Computed values

formula; symmetry; system; expt.; method; remark; result
C1 N5 Ti4 V2; P3m1; -; -; PET-OMAD-S (machine-learned potential); -; incompressibility 270 GPa
Ge1 Pb2 Si1 Te8; C2/m; -; -; PBEsol; -; V/N 33.0 Å^3/atom
alpha-ThSi2-type LaGe₂; -; +1.5% strain along the [001] axis, no transverse cell relaxation; -; r2SCAN; doubtful; average DOS within approximately ±0.2 eV of the Fermi level 0.362 states/eV per atom
Al1 Hf1 Pd2 Sr1; I-4m2; -; -; LDA; -; V/N 20.5 Å^3/atom
Ca1 Cl1 I1; C2/m; uniaxial strain ε = -1.5% along [001]; -; G0W0+BSE; -; "ground-state direct-exciton binding energy 1.017 eV; lowest dipole-allowed exciton energy 6.006 eV; BSE refractive index at 589 nm 1.843"
Cs1 Rb3 Te4; Pm; -; -; PET-OMAD-S (machine-learned potential); -; "arithmetic mean of the Voigt and Reuss shear moduli 8.80 GPa; Young's modulus (Voigt–Reuss–Hill average) 21.89 GPa; ω_max(Γ) of the simulation cell 159.3 cm^-1; enthalpy of mixing ΔH_mix from the Pbam end members CsTe and RbTe 4.342 meV per atom; ν (Hill average) 0.243; longitudinal wave speed cL in a polycrystal 2.329 km s⁻¹"
InGa2BSb4; R3m; -; -; MACE-MPA-0 (machine-learned potential); -; lowest zone-center optical phonon frequency (negative if imaginary) 31.11 cm^-1
NiAs-type AuSn; -; uniaxial strain ε = -0.5% along [0001]; unstrained AuSn (P63/mmc): volume 22.35 Å³/atom (diffraction); PET-MAD-S 1.6 (machine-learned potential); -; V/N 22.9 Å^3/atom